Mg3GaC (Pm-3m)
functional: DFT-PBEsol
calculated band-gap energy: 0.00 eV

cubic BaCl2 (Fm-3m)
functional: DFT (LDA)
low-frequency dielectric constant: 6.9
experiment: BaCl2 (Pnma): static permittivity = 11.4 (293 K, anhydrous)

Cd5Hg3Te8 (Pm), Pm order with 50% unlike pairs
functional: DFT (LDA)
energy measured from that of the Pm ordering with an unlike-pair fraction of 33%: 0.614 meV per atom

S2SeTe3Zn6 (P31m)
functional: PET-OMat-S (machine-learned potential)
bulk modulus K: 51 GPa

MoP2Zr (Imm2), +0.5% uniaxial deformation along [001]
functional: DFT (r2SCAN)
calculated band-gap energy: 0.00 eV

wurtzite GaN, (0001) biaxial strain, ε∥ = +1.5%, ε⊥ = 0
functional: GW (G0W0@PBE)
calculated direct gap Eg,dir: 2.843 eV
experiment: unstrained GaN (P63mc): band gap = 3.39 eV (bulk)

LiAgO (F-43m)
functional: DFT (LDA)
mean atomic volume: 11.9 Å^3/atom

S4SnZr, sheet, uniaxially strained in-plane by +2%, normal to a shortest lattice vector, remaining dimensions unchanged
functional: hybrid DFT (HSE06)
calculated direct gap Eg,dir: 1.707 eV

Co2Pd (I4/mmm)
functional: DFT-PBE
intraband plasma frequency ωp (E ∥ c): 5.333 eV
direction-averaged ρλ: 7.311 10⁻¹⁶ Ω m²
basal-plane resistivity scaling figure of merit (ρ0λ): 6.053 10⁻¹⁶ Ω m²
bulk resistivity × MFP, c direction: 12.51 10⁻¹⁶ Ω m²

KLaO6Ti2 (Pmm2)
functional: DFT (r2SCAN)
electron effective mass m*: 0.64 m_e

MgO (P42/mnm), -1% uniaxial deformation along [001]
functional: GW (G0W0@PBEsol)
calculated direct gap Eg,dir: 5.699 eV
experiment: unstrained MgO (Fm-3m): band gap = 7.7 eV (direct, optical)

Al6N5P (P3m1)
functional: DFT (r2SCAN)
DOS within ~0.4 eV of EF: 0.046 states/eV per atom

GeMgN2 (P3m1)
functional: SevenNet-l3i5 (machine-learned potential)
remark: without LO-TO splitting
highest phonon wavenumber at q = 0 (without LO–TO splitting): 778 1/cm

AlSb (F-43m)
functional: PBEsol+D3(BJ)
mean atomic volume: 28.2 Å^3/atom
experiment: volume = 28.86 Å³/atom (diffraction)

Mn2O4S (P2/c)
functional: DFT-PBE
density: 2.954 g/cc
mean nearest-neighbor separation: 1.686 angstrom
unit-cell edge length a: 5.843 angstrom
cell length b: 4.653 angstrom
cell length c: 8.552 angstrom
∠(a, c) of the conventional cell: 95.27 degrees

O3SrTi (P4mm)
functional: GW (G0W0@PBE)
calculated band-gap energy: 3.37 eV
experiment: O3SrTi (cubic perovskite): band gap = 3.3 eV (stated as direct at zone centre)